Calculated properties

As<sub>2</sub>In<sub>5</sub>N<sub>2</sub>Sb in R3m, #160, +1% axial strain in the [0001] direction by r2SCAN meta-GGA → mean atomic volume 24 Å^3/atom
o-B<sub>3</sub>Ni<sub>4</sub>, at p = 6 GPa by GGA-PBEsol → mean atomic volume 8 Å^3/atom; vs measured: B3Ni4 (Pnma) at ambient pressure: volume = 8.36 Å³/atom (diffraction)
Al<sub>3</sub>Ga<sub>4</sub>N<sub>7</sub> in R3m, #160 by HSE06 hybrid DFT → mean atomic volume 9 Å^3/atom
Co<sub>6</sub>SeSnTe in I4mm, #107, ISPIN = 1 by r2SCAN meta-GGA → mean atomic volume 14 Å^3/atom
CoSiV in Pnma, #62 by GGA-PBEsol → mean atomic volume 12 Å^3/atom; vs measured: volume = 12.23 Å³/atom (293 K, diffraction)
SSeW in P3m1, #156, biaxially strained by +1.5% in the (0001) plane by r2SCAN+D3(BJ) → mean atomic volume 20 Å^3/atom
CuC4N6 in P42/mnm by GGA-PBEsol (remark: doubtful) → mean atomic volume 16 Å^3/atom
Ga<sub>4</sub>SSe<sub>3</sub> in Pm, #6 by r2SCAN+D3(BJ) → mean atomic volume 24 Å^3/atom